ordered SnS1.25Se0.75 (#160) by LDA => hole eff. mass (directional harmonic avg.) 0.989 m₀
WMoS2Se2 (#6) by PBE+D3(BJ) => calculated widest gap in the density of states around E_F 0.771 eV, calculated ε(lowest unoccupied) − ε(highest occupied) 0.771 eV; vs experimental value: WMoS2Se2 (alloy, P63/mmc): optical gap = 1.74 eV (nanostructure, UV-Vis absorbance)
low cristobalite (SiO2), (001)-oriented surface, 5.3 Å slab by r²SCAN (remark: doubtful: it includes the strain energy of another functional's geometry) => surface energy per unit area 2.19 J m-2; vs experimental value: SiO2 (phase not stated): mean surface energy = 0.287 J/m² (surface free energy in vacuo)
Ga3AlN2P2 (#156), oxygen replacing nitrogen (next to 3 Al and 1 Ga), 1 out of 8 by PBEsol => lattice parameter a 3.549 Å, lattice parameter c 11.56 Å, average bond length at the dopant site (4 nearest neighbors) 2.225 Å, relative change in volume per atom 2.141 %
Na2S3 (sodium sulfide) (#36) by PBE0 => calculated E_g 2.96 eV
Hf-Ru compound HfRu, (110) thin film, thickness ~9 Å, Ti replacing the outermost Hf atoms by PBE+SOC => calculated E_g 0.00 eV
MoGe2 (Pnma) by PBE => V/N 16.0 Å^3/atom; vs experimental value: volume = 15.65 Å³/atom (diffraction)
rock-salt VC (Fm-3m) by PBE => DOS within ~0.4 eV of E_F 0.525 states/eV per atom
Ti2ZnSi (titanium zinc silicide) (#47) by PBEsol (remark: without LO-TO splitting) => ω_max(Γ) 331 1/cm
PtS2 (P-3m1), sheet, 3 layers by LDA => conduction band minimum below the vacuum level 5.12 eV
MoSiC2 (#186) by PET-MAD-S 1.6 (machine-learned potential) => ΔE_f 0.21 eV/atom
Mn-Fe compound MnFe (#221), (110)-oriented surface, 7.8 Å slab by MEAM (force field) => surface energy per unit area 1.80 J m-2
K2PdCl6 (potassium palladium chloride) (#225), (111)-oriented surface, 5.7 Å slab by r²SCAN => calculated E_g 1.70 eV
Cd2Zn3S4Se (R3m), neutral Se interstitial, 40-atom cell, from the pure elements by SevenNet-l3i5 (machine-learned potential) => E_form 1.61 eV
Ga3PAsSb (#156) by LDA => DOS within ~0.2 eV of E_F 0.030 states/eV per atom, Voigt–Reuss–Hill shear modulus 40.99 GPa, isotropic Young's modulus in the Voigt–Reuss–Hill (VRH) scheme 103.0 GPa, C11 129.3 GPa, C12 43.46 GPa, C13 35.14 GPa
ordered Ga0.5Al0.5As (#156), neutral gallium-on-arsenic antisite defect (site 6 of 8), 48-atom host supercell, chemical potentials taken from the elemental phases by PBEsol => E_form 2.28 eV
In3Al3SbP3As2 (#8) by PBE => ΔE_f -0.34 eV/atom
Al, (0001) thin film, thickness ~12 Å, Ni replacing the outermost Al atoms by PBEsol => E_vac − E_F 4.69 eV
CuGaTe2 (copper gallium telluride) (#160), phosphorus replacing tellurium (next to 1 Cu and 3 Ga), dopant: P, 12.5% by PBEsol (remark: doubtful: the average over energy may be far from the value at the Fermi level itself, and can even change the other way) => DOS within ~0.4 eV of E_F 0.191 states/eV per atom
SiS2 (#137), nanosheet, 4-layer by rSCAN (remark: doubtful) => hole eff. mass (directional harmonic avg.) 0.625 m₀
ordered Mg0.25Zn0.75S (#156), neutral sulfur vacancy (site 1 of 4), 32-atom host supercell, chemical potentials taken from the elemental phases by PBE => E_form 3.71 eV
TaNbAsP (#44) by PBE (remark: without LO-TO splitting) => ω_max(Γ) 372 1/cm
polar orthorhombic ZrO2 by HSE06@PBE => calculated widest gap in the density of states around E_F 5.861 eV, calculated ε(lowest unoccupied) − ε(highest occupied) 5.861 eV; vs experimental value: ZrO2 (phase not stated): band gap = 5.8 eV (indirect)
Os-Ru-Al compound OsRuAl4 (#12), (100)-oriented surface, 16.7 Å slab by PBEsol => mean nearest-neighbor separation 2.580 Å, film thickness (nucleus to nucleus) 15.11 Å, closest atom–atom distance 2.569 Å
wurtzite MgO, neutral oxygen vacancy, supercell of 36 atoms by revTPSS => calculated widest gap in the density of states around E_F 2.157 eV, calculated ε(lowest unoccupied) − ε(highest occupied) 2.157 eV; vs experimental value: undoped MgO (Fm-3m): band gap = 7.77 eV (reflectance)
Zr-V-Ni compound ZrVNi4 (#12), (100)-oriented surface, 7.8 Å slab by PBEsol => surface energy per unit area 2.38 J m-2
BiSbGa2Te6 (#6), nanosheet, 2-layer by LDA (remark: doubtful) => ionization potential 5.00 eV
ZrTiN2 (R-3m), neutral N vacancy, 28-atom cell, from the pure elements by r²SCAN => E_form 3.28 eV
ordered In0.75Ga0.25Se (#156), sulfur replacing selenium (site 3 of 4), 1 out of 16 by HSE06@PBE => calculated widest gap in the density of states around E_F 1.058 eV, calculated ε(lowest unoccupied) − ε(highest occupied) 1.058 eV
Al-Zr compound AlZr (#187), (11-20)-oriented surface, 9.2 Å slab by r²SCAN (remark: doubtful: it includes the strain energy of another functional's geometry) => surface energy per unit area 1.26 J m-2
GeBi2S2Te2 (#160), nanosheet, 1L nanosheet by r²SCAN+rVV10 (remark: doubtful) => ionization potential 5.84 eV
ordered PbTe0.5Se0.5 (#8) by WC => calculated E_g 0.22 eV; vs experimental value: PbTe0.5Se0.5 (alloy, Fm-3m): band gap = 0.3 eV (300 K, optical gap)